DFT results

compound	space group	system	theory	remark	theoretical band-gap energy [eV]	experimental value
GaAlAsSb(11-20) surface	R3m	film thickness 10.5 Å	rSCAN	-	0.8	-
Hf2ZrSe6	R-3	-	r2SCAN+D3(BJ)-ATM	-	0.8	-
Ba2ScTaS6(11-20) surface	R-3	film thickness 14.1 Å	PBE	-	1.0	-
zinc germanium nitride(11-20) surface	R3m	film thickness 8.0 Å	PBE	-	0.4	bulk ZnGeN2 (Pna21): band gap = 3.4 eV (photoluminescence)
HfO2	P42/nmc	(100) surface, 8.9 Å film	PBEsol	doubtful	3.3	bulk HfO2 (amorphous): band gap = 5.7 eV (electron energy loss spectroscopy)
ordered Zr0.5Ti0.5O2	I-4m2	-	HSE06	-	3.7	Zr0.5Ti0.5O2 (alloy, Pbcn): band gap = 3.65 eV (diffuse reflectance at room temperature)
InGaSe3	R3m	-	r2SCAN+rVV10	-	0.7	-
Ga3As2Bi	I-4m2	-	PBE	-	0.0	-
ordered GaTe0.5Se0.5	R3m	-	rSCAN	-	0.9	GaTe0.5Se0.5 (alloy, monoclinic, C2/m): band gap = 1.8 eV (nanostructure, photoluminescence)
ordered Hf0.5Zr0.5O2	P21/m	-	HSE06@PBE	-	6.2	-
Zn4SnSiO8	F-43m	-	HSE06	-	3.2	-
Ti7C2N5(100) surface	C2/m	film thickness 9.4 Å	RPBE	-	0.0	-
SnSi2Ge3	Imm2	(010) surface, 18.0 Å film, hydrogen-capped	HSE06@PBE	-	1.1	-
ordered W0.5Mo0.5Te2	Cm	two-dimensional (2D) nanosheet, 2-layer stack	rev-vdW-DF2	-	1.0	-
ordered Mg0.5Hg0.5Se	P3m1	-	HSE06@PBE	-	1.2	-
Janus SnSSe	P3m1	sheet, 2 layers	LDA	-	0.8	SnSSe (alloy, P-3m1): band gap = 1.59 eV (nanostructure, diffuse reflectance)
GaAlPSb	P3m1	(11-20) surface, 8.3 Å film	HSE06	-	1.9	-
Pb3STe2(100) surface	I4/mmm	film thickness 11.1 Å	PBEsol	doubtful: the gap is so narrow that the bands may be crossed or inverted	0.0	-
CoNiCu(100) surface	I4mm	film thickness 3.7 Å	PBEsol	-	0.0	-
GeSiO4	P21	(001) surface, 7.0 Å film	PBEsol+D3	-	3.2	-
FeB-type titanium monosilicide(010) surface	Pnma	film thickness 9.1 Å	PW91	-	0.0	bulk TiSi (Pnma): band gap = 0 eV (metallic, no gap)
SrZrO3	Pnma	-	r2SCAN	-	4.3	-
Ta2Se5	Pmmn	two-dimensional (2D) nanosheet, 2-layer stack	PBE	-	0.6	-
CeHfN2	-	(110) slab, around 7 Å thick, {100} surface in the parent cubic setting, substitutional Lu on the outermost Ce sites	PBE	-	0.0	-